DFT results

Q: What does r²SCAN give for IrAl₃ in No. 13?
A: The λ is 0.381 and the mean free path of electrons at 300 K is 8.846 nm.

Task: estimate the LDA result for Pb₃SnS₄ in No. 12 ((001) biaxial strain, ε∥ = +1.5%, ε⊥ = 0) (remark: doubtful: the gap is so narrow that the bands may be crossed or inverted).
Answer: computed band gap Eg 0.1 eV

Task: estimate the HISS+SOC result for W₂Mo₂Si₇Ge in No. 107 (at 4.5 GPa).
Answer: mean density of states in a window of roughly ±0.4 eV centred on EF 0.055 states/eV per atom

Q: What does r²SCAN give for TaN in P63/mmc?
A: The density is 15.06 g/cm^3, the mean nearest-neighbor separation is 2.231 angstrom, the length of lattice vector a is 2.904 angstrom, the cell parameter along the c axis is 5.885 angstrom and the avg. distance from Ta to its 6 NNs is 2.231 angstrom.
As measured, it has a = 3.048, c = 4.918 Å (diffraction). As measured, TaN (phase not stated) has a density of 14.1 g/cm³ (X-ray density).

Task: estimate the SevenNet-l3i5 (machine-learned potential) result for KBa₂SbO₅ in No. 71.
Answer: bulk modulus 69 GPa

Q: What does GGA-PBEsol give for L12 ZrRh₃ in No. 221 (+2.4% isotropic strain within the (111) plane)?
A: The lowest zone-center optical phonon frequency (negative if imaginary) is 130.8 cm⁻¹.

Task: estimate the PBEsol+D3 result for KClF in No. 139.
Answer: ω_max(Γ) of the simulation cell 442.2 cm⁻¹

Q: What does LDA give for In4Ni4BiSb3 in P-43m?
A: The V/N is 20 Å^3/atom.

Q: What does MACE-MPA-0 (machine-learned potential) give for Mn5As in Cmmm (on the lattice of Co5As) (remark: without LO-TO splitting)?
A: The maximum zone-center phonon frequency (no LO-TO splitting) is 219 cm⁻¹.

Task: estimate the PBEsol+D3(BJ) result for InGaPSb in No. 9 (remark: doubtful: it includes the strain energy of another functional's geometry).
Answer: excess enthalpy over a mechanical mixture of I-42d In₂PSb and I-42d Ga₂PSb 3.950 meV/atom

Task: estimate the r2SCAN+D3(BJ) result for ZrSiO4 in I41/amd (+4.5% biaxial strain in the (110) plane, other dimensions held).
Answer: static dielectric constant κ 18
Experiment gives unstrained ZrSiO4 (zircon, I41/amd) a static permittivity of 12 (ceramic, approximate value).

Q: What does GGA-PBEsol give for SrCdO₂ in No. 62 (remark: doubtful)?
A: The static dielectric constant κ is 16.